Within PBE+U, Lu2Gd2C7 (P2_1/c) is found to have a net moment of 0.0 μB/atom.
1T-tantalum ditelluride (P-3m1) was studied in PET-OMAD-S (machine-learned potential) (remark: doubtful: it includes the strain energy of another functional's geometry), where its energy relative to the C2/m structure equals 44.26 meV/atom.
ordered Al0.75Ga0.25N (Pm-3m) was studied in GW (G0W0@PBE), where its calculated band gap equals 3.3 eV. In experiments on Al0.75Ga0.25N (alloy, wurtzite, P63mc), the band gap is 5.25 eV (film, 300 K, deep-UV photoluminescence).
Within GGA-PBEsol, Ga2NP (P3m1) is found to have a density of states within about 0.2 eV of the Fermi level of 0.085 states/eV per atom.
Within AM05, yttrium orthoaluminate (Imma) (remark: doubtful: it includes the strain energy of another functional's geometry) is found to have an energy of formation of -3.4 eV/atom. As measured, YAlO3 (perovskite, Pnma) has a formation enthalpy of -1813.4 kJ/mol (298 K).
Within MEAM (force field), Fe3Co5 (Pmm2) (+1.6% biaxial strain parallel to (010)) is found to have a volume of 12 Å³/atom.
Within GGA-PBEsol, ordered LiTa0.5Nb0.5O3 (R3) (-0.8% biaxial strain parallel to (0001)) is found to have a strain normal to the (0001) plane of 0.492 %.
MgB2TiO6 (R-3) was studied in DFT-LDA (remark: doubtful), where its hole mass (harmonic mean over directions) equals 1.669 m_e.
Within GGA-PBE, LiPrTl2 (R-3m) (-1.2% biaxial strain in the (10-10) plane) is found to have a volume of 26 Å³/atom.
Within PET-OMAD-S (machine-learned potential), Mg6SSe5 (Cm) is found to have a bulk modulus of 48 GPa.
Al3PAs2 (P3m1) (+2.4% biaxial strain parallel to (0001)) was studied in PBE+D3(BJ), where its calculated band gap equals 1.3 eV.
Ba2Zn3As2O2 (I4/mmm) (+1.5% biaxial strain parallel to (100)) was studied in GGA-PBEsol, where its lattice constant c equals 19.81 Å, its density equals 6.321 g/cm³, its mean distance to the nearest neighbour equals 2.424 Å, its shortest distance from O to its first shell of neighbours equals 2.054 Å, its longest distance from O to its first shell of neighbours equals 2.106 Å and its strain normal to the (100) plane equals -0.997 %. Measurements on unstrained Ba2Zn3As2O2 (I4/mmm) find c = 19.713 Å.
Within GGA-PBEsol, Na2Cu2WO6 (C2/m) (remark: doubtful) is found to have a hole mass (harmonic mean over directions) of 4.297 m_e.
monoclinic tungsten trioxide (P2_1/c) (uniaxially strained by +1% along [010]) was studied in GGA-PBEsol, where its mean electron mass equals 0.35 m_e. As measured, unstrained WO3 (P21/c) has an electron mass of 0.9 m_e (298 K, approximate value).
CdVO3 (P4mm) was studied in GGA-PBE (remark: doubtful), where its spin polarisation near the Fermi level equals 62.78 %.
calcium titanate (P4mm) was studied in HSEsol, where its calculated smallest direct gap equals 4.545 eV. Experiment gives CaTiO3 (orthorhombic perovskite, Pnma) a smallest direct gap of 3.5 eV (Gamma-Gamma, approximate).
Within PBE+D3(BJ), Nb2WMoSe8 (Imm2) (-4.5% biaxial strain in the (010) plane) is found to have a volume of 19 Å³/atom.
B20 RuGe (-0.75% biaxial strain parallel to (001)) was studied in GGA-PBEsol (remark: without LO-TO splitting), where its top optical phonon equals 305 cm-1.
Within GGA-PBE, α-cesium chromium trichloride (spin polarisation off) is found to have a lattice constant a of 7.346 Å, a lattice constant c of 5.780 Å, a density of 3.581 g/cm³ and a mean distance to the nearest neighbour of 2.643 Å. Experimentally, CsCrCl3 (α, P63/mmc) has a = 7.257, c = 6.238 Å (single crystal, X-ray diffraction).
Within r²SCAN, ordered Na0.5Li0.5Se (P6_3/mmc) is found to have a mean electron mass of 0.37 m_e.
Within GGA-PBEsol, Li2ZnO4 (I4_1/amd) is found to have a density of states within about 0.4 eV of the Fermi level of 1.195 states/eV per atom.
Within r²SCAN, YAl3O6 (R3) (uniaxially strained by +0.8% along [0001]) is found to have a lattice constant a of 5.012 Å, a lattice constant c of 13.29 Å, a density of 4.582 g/cm³, a mean distance to the nearest neighbour of 1.904 Å, a shortest distance from Al to its first shell of neighbours of 1.851 Å and a longest distance from Al to its first shell of neighbours of 1.979 Å.
orthorhombic perovskite barium titanate was studied in r²SCAN, where its energy of formation equals -3.5 eV/atom. When BaTiO3 (P4mm) is measured, the formation enthalpy is -1660 kJ/mol (298 K, Barin's thermochemical tables).
Within PET-MAD-S 1.6 (machine-learned potential), theta-alumina (+2% biaxial strain parallel to (001)) is found to have a volume of 10 Å³/atom. Measurements on unstrained Al2O3 (C2/m) find a volume of 9.37 Å³/atom (diffraction).
Within DFT-LDA, RuWCN (Pmm2) (at the lattice parameters of TaWCN) is found to have a density of states within about 0.2 eV of the Fermi level of 0.883 states/eV per atom and a mean Fermi velocity of 2.776 10⁵ m/s.
Within DFT-LDA, Rb6TlAlO6 (Cm) is found to have a volume of 19 Å³/atom.
CdPt7 (Fm-3m) was studied in GGA-PBEsol, where its volume equals 15 Å³/atom.
ordered Zr0.5Hf0.5Mo2N3 (P-3m1) (uniaxially strained by -3% along [0001]) was studied in GGA-PBEsol, where its lattice constant a equals 2.921 Å, its lattice constant c equals 16.71 Å, its density equals 9.919 g/cm³, its mean distance to the nearest neighbour equals 2.171 Å, its shortest distance from Hf to its first shell of neighbours equals 2.219 Å and its longest distance from Hf to its first shell of neighbours equals 2.219 Å.
chalcopyrite zinc silicon phosphide (I-42d) was studied in PET-OMAD-S (machine-learned potential), where its volume equals 19 Å³/atom.
Within GGA-PBEsol, BeVMn (Ama2) (+1.5% biaxial strain parallel to (001)) (remark: doubtful) is found to have an energy relative to the unstrained cell of 5.795 meV/atom.
Within r²SCAN, ordered CdS0.8Se0.2 (Imm2) is found to have a mean electron mass of 0.14 m_e.
Sr6SiGeO2 (Pmma) (+2.4% biaxial strain in the (001) plane, other dimensions held) was studied in GGA-PBE (remark: doubtful: the gap is so narrow that the bands may be inverted), where its mean electron mass equals 0.13 m_e.